Simulation summary

Compound & Space group & System & Theory & Remark & Result & experiment \\
\hline
Sc3Te4 & P-1 & - & PBEsol & - & density of states within about 0.4 eV of the Fermi energy 0.459 states/eV per atom & - \\
Y$_{3}$Pt$_{4}$Ge$_{4}$ & No. 12 & - & r²SCAN+D3(BJ)-ATM & - & density of states within about 0.4 eV of the Fermi energy 0.364 states/eV per atom & - \\
TiW$_{2}$MoAl$_{12}$ & No. 25 & neutral W vacancy (site 2 of 2), supercell of 32 atoms & r²SCAN+SOC & - & density of states within about 0.4 eV of the Fermi energy 0.316 states/eV per atom & - \\
Zr$_{3}$NbC$_{4}$ & No. 65 & substitutional Hf impurity at the Zr site (site 1 of 2), 1/12 substitution & r2SCAN & - & density of states within about 0.4 eV of the Fermi energy 0.229 states/eV per atom & - \\
TiSnSSe$_{3}$ & - & neutral Se vacancy (site 5 of 6) in a sheet, supercell of 36 atoms & LDA & - & density of states within about 0.4 eV of the Fermi energy 0.264 states/eV per atom & - \\
A15 trichromium silicide & - & substitutional Ir impurity at the Cr site, 1/24 substitution & PBEsol & - & density of states within about 0.4 eV of the Fermi energy 0.742 states/eV per atom & - \\
Sc$_{6}$InGa$_{5}$ & No. 71 & neutral Sc on the Ga site (site 1 of 3), supercell of 24 atoms & r2SCAN & - & density of states within about 0.4 eV of the Fermi energy 0.715 states/eV per atom & - \\
rock-salt TiC & Fm-3m & Pd substituting for Ti, 1 in 16 & optPBE-vdW & - & density of states within about 0.4 eV of the Fermi energy 0.171 states/eV per atom & - \\
LaAuBi2 & P4/nmm & Lu substituting for La, 1 in 8 & r2SCAN & - & density of states within about 0.4 eV of the Fermi energy 0.397 states/eV per atom & - \\
ScHf2Al9 & P4/mmm & - & HSE06 & - & density of states within about 0.4 eV of the Fermi energy 0.311 states/eV per atom & - \\
PoSe$_{3}$ & No. 229 & substitutional In impurity at the Po site, 1/16 substitution & optPBE-vdW & doubtful: the k-mesh, or the interpolation on it, may be too coarse & density of states within about 0.4 eV of the Fermi energy 0.496 states/eV per atom & - \\
Nb$_{6}$WAl & No. 200 & neutral Nb on the W site, supercell of 32 atoms & vdW-DF-cx & - & density of states within about 0.4 eV of the Fermi energy 0.877 states/eV per atom & - \\
Ca$_{3}$Pd$_{7}$Ag$_{2}$ & No. 12 & neutral Ca vacancy (16-fold site), supercell of 36 atoms & AM05 & - & density of states within about 0.4 eV of the Fermi energy 0.490 states/eV per atom & - \\
Ni2B & Pnma & - & PBEsol & - & density of states within about 0.4 eV of the Fermi energy 0.596 states/eV per atom & - \\
ordered Ba$_{1.5}$Ca$_{0.5}$Mg & No. 123 & - & r2SCAN & - & density of states within about 0.4 eV of the Fermi energy 1.083 states/eV per atom & - \\
La$_{2}$CuZnSi$_{2}$ & No. 187 & neutral Si vacancy (next to 3 Zn), supercell of 24 atoms & r2SCAN & - & density of states within about 0.4 eV of the Fermi energy 0.680 states/eV per atom & - \\
Mn$_{3}$N$_{2}$ (manganese(II) nitride) & No. 123 & - & SCAN+rVV10 & - & density of states within about 0.4 eV of the Fermi energy 0.436 states/eV per atom; largest atomic spin magnetic moment 3.225 μ_B & Mn3N2 (I4/mmm): ordered moment 3.4 μB (for Mn, 11 K, neutron powder diffraction) \\
Sc$_{5}$Ge$_{3}$ & No. 193 & substitutional Na impurity at the Ge site, 1/12 substitution & GAM & - & density of states within about 0.4 eV of the Fermi energy 0.837 states/eV per atom & - \\
MgTiIrPt & No. 119 & substitutional Co impurity at the Pt site, 1/8 substitution & PBEsol & doubtful: the average over energy may be far from the value at the Fermi level itself, and can even change the other way & density of states within about 0.4 eV of the Fermi energy 0.338 states/eV per atom & - \\
Sc$_{4}$Ru$_{3}$In & No. 123 & - & r2SCAN & - & density of states within about 0.4 eV of the Fermi energy 0.498 states/eV per atom & - \\
Ti5In2 & C2/m & neutral Ti vacancy (site 2 of 3), 28-atom cell & PBEsol & - & density of states within about 0.4 eV of the Fermi energy 1.220 states/eV per atom & - \\
Hf$_{3}$Ta$_{2}$Ge$_{3}$ & No. 193 & - & rev-vdW-DF2 & - & density of states within about 0.4 eV of the Fermi energy 0.538 states/eV per atom & - \\
PdAg$_{2}$ & No. 62 & - & r2SCAN & - & density of states within about 0.4 eV of the Fermi energy 0.325 states/eV per atom & - \\
HfZr$_{6}$N$_{7}$ & No. 139 & substitutional O impurity at the N site (site 2 of 4), 14.3% O substitution & r²SCAN+SOC & - & density of states within about 0.4 eV of the Fermi energy 0.339 states/eV per atom & - \\
Hf$_{3}$TaNb$_{3}$C$_{7}$ & No. 8 & neutral Hf vacancy (site 3 of 3), supercell of 42 atoms & M06-SX & - & density of states within about 0.4 eV of the Fermi energy 0.165 states/eV per atom & - \\
Y$_{2}$MnNi$_{4}$P$_{3}$ & No. 115 & substitutional Re impurity at the Mn site, 1/4 substitution & r2SCAN & - & density of states within about 0.4 eV of the Fermi energy 0.542 states/eV per atom; spin polarization P close to the Fermi level 7.41 %; total magnetization of the cell 12.22 μ_B; largest atomic spin magnetic moment 3.699 μ_B & - \\
ordered LaGa$_{0.5}$Al$_{3.5}$ & No. 99 & - & HSE06 & - & density of states within about 0.4 eV of the Fermi energy 0.372 states/eV per atom & - \\
Cu$_{2}$AsO$_{4}$ & No. 141 & substitutional Sn impurity at the As site, 1/4 substitution & PBEsol & - & density of states within about 0.4 eV of the Fermi energy 0.325 states/eV per atom; spin polarization P close to the Fermi level -61.45 %; total magnetization of the cell 4.992 μ_B; largest atomic spin magnetic moment 0.439 μ_B & - \\
Mg2Cd2S3Te & Cmmm & - & HSE06 & - & density of states within about 0.4 eV of the Fermi energy 0.048 states/eV per atom & - \\
Ca$_{4}$HfNb$_{3}$N$_{8}$ & No. 166 & - & HSE06 & - & density of states within about 0.4 eV of the Fermi energy 0.232 states/eV per atom; Voigt–Reuss–Hill shear modulus 152.1 GPa; Young's modulus (Voigt–Reuss–Hill average) 365.1 GPa; single-crystal elastic constant C11 423.9 GPa; single-crystal elastic constant C12 97.10 GPa; single-crystal elastic constant C13 95.55 GPa & - \\
La$_{4}$NiPt$_{3}$Sn$_{2}$ & No. 8 & - & vdW-DF-cx & - & density of states within about 0.4 eV of the Fermi energy 0.669 states/eV per atom & - \\
LaPdAg$_{2}$In$_{4}$ & No. 166 & neutral Ag on the Pd site, supercell of 32 atoms & HSE06 & - & density of states within about 0.4 eV of the Fermi energy 0.336 states/eV per atom & - \\